First-principles data

* Pb₃SeTe₂ (space group I4/mmm): SevenNet-0 (machine-learned potential) atomic volume 34 Å³ per atom
* CaZrTeO6 (space group P312): DFT-r2SCAN atomic volume 14 Å³ per atom
* zinc actinium oxide ZnAc₂O₄ (space group I4/mmm), (001)-plane biaxial strain: +1%: DFT-HSE06 atomic volume 15 Å³ per atom
* intermetallic Ni₃Pt (space group P6₃/mmc): EAM (force field) atomic volume 11 Å³ per atom
* NiAgPd2In2 (space group P3m1): BLYP atomic volume 18 Å³ per atom
* CuGe₄Se₅ (space group Immm): DFT-PBEsol atomic volume 20 Å³ per atom
* GeSi₄ (space group I-4m2): PET-MAD-S 1.6 (machine-learned potential) atomic volume 21 Å³ per atom
* intermetallic Ca₂Pt₂Ga (space group Immm): r2SCAN+SOC atomic volume 21 Å³ per atom
* strontium iron bismuth oxide SrFeBi₂O₆ (space group R3), +1% [0001] uniaxial strain: PET-OMat-S (machine-learned potential) atomic volume 15 Å³ per atom
* In₄SeS (space group R-3m), 4 GPa: DFT-PBEsol atomic volume 23 Å³ per atom
* intermetallic Pd₁₂In₃Sn (space group P4/mmm): SevenNet-l3i5 (machine-learned potential) atomic volume 17 Å³ per atom
* intermetallic Ta₃Co₅ (space group Cmmm), 4 GPa: MACE-MPA-0 (machine-learned potential) atomic volume 13 Å³ per atom
* magnesium cadmium zinc oxide MgCdZn₂O₄ (space group R3m), (11-20)-plane biaxial strain: +2%: DFT-PBEsol atomic volume 13 Å³ per atom
* HfV3CN2 (space group Imm2): DFT-r2SCAN atomic volume 11 Å³ per atom
* cobalt copper arsenide CoCuAs (space group P4/nmm): DFT-r2SCAN atomic volume 13 Å³ per atom
* intermetallic Ag₇Pb₃ (space group C2/m), 2.5 GPa: DFT-r2SCAN atomic volume 20 Å³ per atom
* Mg₄Zn₄S₇Se (space group P3m1): MACE-MPA-0 (machine-learned potential) atomic volume 22 Å³ per atom
* rubidium oxide Rb₂O (space group Pnma): optB88-vdW atomic volume 24 Å³ per atom [expt.: Rb2O (Fm-3m): volume 25.52 Å³/atom (diffraction)]
* Ru3Co2Al5 (space group P2/m): DFT-PBEsol atomic volume 12 Å³ per atom
* intermetallic MgPtNiIn (space group F-43m): PET-OMat-S (machine-learned potential) atomic volume 16 Å³ per atom
* potassium bismuth titanium oxide KBiTi₂O₆ (space group R3): DFT-PBEsol atomic volume 12 Å³ per atom
* C₁₂H₈AuN₅O₃ (space group C2): r2SCAN+D3(BJ) atomic volume 11 Å³ per atom
* Mo₆Co₇ μ phase: DFT-r2SCAN atomic volume 13 Å³ per atom [expt.: volume 12.90 Å³/atom (diffraction)]
* intermetallic HfWMn₄ (space group F-43m), +3% [111] uniaxial strain: PET-OMAD-S (machine-learned potential) atomic volume 13 Å³ per atom